We ran optB88-vdW on B2 TiPd (Pm-3m) and found that its volume per atom is 15.9 Å³ per atom. In experiments on it, the volume is 16.08 Å³/atom (diffraction).
When Ba8EuB6N12 (Pm-3m) is calculated with PBE+U, the volume per atom is 19.0 Å³ per atom.